rev-vdW-DF2 gives CdI2-type MnI₂ a formation energy of -0.41 eV per atom. As measured, MnI2 (P-3m1) has a formation enthalpy of -59.3 kcal/mol, or -0.857 eV/atom (298 K). r²SCAN0 gives EuIr₂Si₂ [I4/mmm] a lattice parameter a of 4.088 angstrom and a lattice parameter c of 10.317 angstrom. When it is measured, a = 4.074, c = 10.108 Å (diffraction). LAK gives AgGaTe₂ [I4̄2d] a calculated bandgap energy of 0.77 eV. In experiments on it, the band gap is 1.35 eV (chalcopyrite). PBE+U predicts that La₄FeSb₂Se₁₀ [Pbcm] (remark: in its own antiferromagnetic order) has a net magnetization of 0.00 Bohr magnetons per atom.